DFT results

Formula, Space group, Case, Theory, Remark, Electronic permittivity, experiment
cubic scandium oxide, #206, -, HSEsol, -, 3.95, electronic permittivity 4 (from n squared)
LiMgPO4 (lithium magnesium phosphate), #62, -, DFT (r2SCAN), -, 2.56, -
rhombohedral neodymium aluminate, -, -, hybrid DFT (HSE06), -, 4.07, -
PbO (lead(II) oxide), #129, -, DFT (r2SCAN), -, 5.55, -
YAlO3, Pnma, -, DFT (r2SCAN), -, 3.84, "electronic permittivity 3.677 (orthorhombic distorted perovskite (Pbnm), single crystal, along a, 300 K, spectroscopic ellipsometry)"
brown phase BaNd2CuO5, -, -, DFT (LDA), -, 5.85, -
chalcopyrite copper gallium sulfide, -, on the r2SCAN structure, hybrid DFT (HSE06), on the structure from r²SCAN, 6.47, electronic permittivity 6.15 (298 K)
TbFeO3 (terbium orthoferrite), #62, -, PBE0, -, 4.97, "electronic permittivity 4.79 (orthorhombic perovskite, single crystal, along b, 300 K, infrared reflectivity fit)"
K2Mo2O7 (potassium dimolybdate), #2, -, r2SCANh, -, 3.04, -
powellite (calcium molybdate), -, -, DFT (PBEsol), -, 4.08, -
alpha-alumina, -, -, DFT (r2SCAN), -, 3.05, "electronic permittivity 3.1 (single crystal, 300 K)"
clinopyroxene CaFeSi2O6, -, -, HSE06+D3, -, 3.03, -
bismuthinite (bismuth sulfide), #62, -, BLYP, it relaxed far from the starting structure, 8.65, electronic permittivity 10.9 (orthorhombic)
gamma-copper(I) bromide, #216, -, DFT (PBE), -, 6.30, electronic permittivity 4.08 (square of refractive index)
cubic perovskite lithium barium fluoride, -, on the r2SCAN+D4 structure, DFT (r2SCAN), -, 2.51, -
Ba2TiGe2O8, Cmm2, -, PBE0, -, 3.09, -
PbHfO3, Pbam, on the r2SCAN+D4 structure, DFT (r2SCAN), -, 5.56, -
α-tin monosulfide, #62, on the r2SCAN+rVV10 structure, hybrid DFT (HSE06), on the structure from r²SCAN+rVV10, 11.9, "electronic permittivity 14 (single crystal, along c, 300 K, oscillator fit to polarised far-infrared reflectivity)"
orthorhombic copper germanate, -, -, revPBE, it relaxed far from the starting structure, 4.02, electronic permittivity 3 (along y)
Ba3NiTa2O9, P-3m1, on the r2SCAN+U structure, hybrid DFT (HSE06), on the structure from r²SCAN+U, 4.34, -
cubic double perovskite barium zinc tungstate, -, -, r2SCAN0, -, 4.13, -
NaBrO3 (sodium bromate), #198, -, RPBE, -, 2.47, -
hexagonal perovskite Ba3MgSb2O9, -, -, hybrid DFT (HSE06), -, 3.55, -
K2NiF4-type strontium orthotitanate, -, on the r2SCAN structure, r2SCAN with independent particles and HSE06's gap, -, 4.21, "electronic permittivity 4.5 (powder, infrared reflectivity fit)"